crystal; space group; system; functional; remark; result; experimental value
wurtzite CdO; P63mc; +2% (0001) biaxial strain; WC; -; volume per atom 16 Å³ per atom; unstrained CdO (Fm-3m): volume 12.95 Å³/atom (diffraction)
orthorhombic TiSiO4; Cmmm; -; PBE; -; bulk modulus B 236 GPa; -
alpha-quartz SiO2; P3221; -; LDA; -; computed VBM–CBM gap 5.5 eV; band gap 9.0 eV (quartz, approximate)
tetragonal BaTiO3; P4mm; +1% biaxial strain in the (110) plane; MACE-MPA-0+D3(BJ) (machine-learned potential); without LO-TO splitting; ω_max(Γ) 534 1/cm; unstrained BaTiO3 (P4mm): highest zone-centre phonon 519 cm⁻¹ (polycrystal, Raman)
rhombohedral Al7As2Sb5; R3m; -; PBE; -; E_f -0.2 eV per atom; -
monoclinic WP2; -; -; LDA; -; computed VBM–CBM gap 0.0 eV; WP2 (Cmc21): band gap 0 eV (a metal, no gap)
orthorhombic Mg2NiCd2Zn intermetallic; F222; under uniaxial strain of +1% in the [100] direction; PET-OMat-S (machine-learned potential); -; "E(ε) − E(0) 0.376 meV per atom; applied uniaxial stress (σ > 0 for tension) 0.649 GPa"; -
δ-MoN; P63mc; under uniaxial strain of -3% in the [0001] direction; r2SCAN; doubtful: the average over energy may be far from the value at the Fermi level itself, and can even change the other way; DOS within ~0.4 eV of E_F 0.349 states/eV per atom; -
rock-salt HfC; -; +2% (001) biaxial strain; PET-OMAD-S (machine-learned potential); -; "E(ε) − E(0) 16.09 meV per atom; average in-plane stress (tensile positive) 10.29 GPa"; -
L21 VCo2Al; -; -; MACE-MPA-0 (machine-learned potential); without LO-TO splitting; ω_max(Γ) 332 1/cm; -
monoclinic iridium platinum nickel silicide (IrPtNi2Si4); Pm; under uniaxial strain of +1% in the [001] direction; MACE-MPA-0 (machine-learned potential); -; volume per atom 14 Å³ per atom; -
trigonal Ga2NSb; P3m1; -; WC; -; DOS within ~0.2 eV of E_F 0.389 states/eV per atom; -
Sn2PbSi; P-4m2; -; PBEsol; without LO-TO splitting; ω_max(Γ) 301 1/cm; -
tetragonal lead zirconium tantalum oxide (Pb2ZrTaO6); P4/mmm; -; r2SCAN; -; volume per atom 14 Å³ per atom; -
monoclinic Mn2STe; P21/m; -; PBE; -; "cell parameter a 6.667 Å; unit-cell edge length b 3.822 Å; cell length c 6.724 Å; theoretical density 5.562 g cm⁻³; mean distance to the closest neighbouring atom 2.627 Å; β angle of the conventional unit cell 110.1 degrees"; -
cubic vanadium iron antimonide (VFeSb); F-43m; -; PBEsol; -; volume per atom 16 Å³ per atom; -
monoclinic HfSnS3O; Cm; -; r2SCAN; -; "cell parameter a 8.113 Å; unit-cell edge length b 8.478 Å; cell length c 7.304 Å; theoretical density 5.430 g cm⁻³; mean distance to the closest neighbouring atom 2.236 Å; β angle of the conventional unit cell 94.61 degrees"; -
FePt3Co2; Pmmm; -; PBE; -; largest local spin magnetic moment μ_spin 2.974 μ_B; -
orthorhombic CrFe2 intermetallic; Fmmm; -; MEAM (force field); -; "G_H 85.69 GPa; modulus of elasticity (Hill average) 222.7 GPa"; -
tetragonal PdCoPt3Ni3 intermetallic; P-4m2; -; PBEsol; -; volume per atom 13 Å³ per atom; -
monoclinic tungsten vanadium tin sulfide (WVSn2S8); C2/m; -; MACE-MPA-0 (machine-learned potential); without LO-TO splitting; ω_max(Γ) 317 1/cm; -
ZrCoNiSi2; I-4m2; -; PBE; -; computed VBM–CBM gap 0.0 eV; -
orthorhombic Ge2SiC; Pmm2; +2% [010] uniaxial strain, lateral dimensions fixed; PET-MAD-S 1.6 (machine-learned potential); "doubtful: it relaxed to a cell whose proportions differ from the given one's by over 8%; without LO-TO splitting"; ω_max(Γ) 649 1/cm; -
orthorhombic SiGe; Imm2; -0.5% (010) biaxial strain; PET-OMAD-S (machine-learned potential); -; "E(ε) − E(0) 0.551 meV per atom; average in-plane stress (tensile positive) -0.825 GPa"; -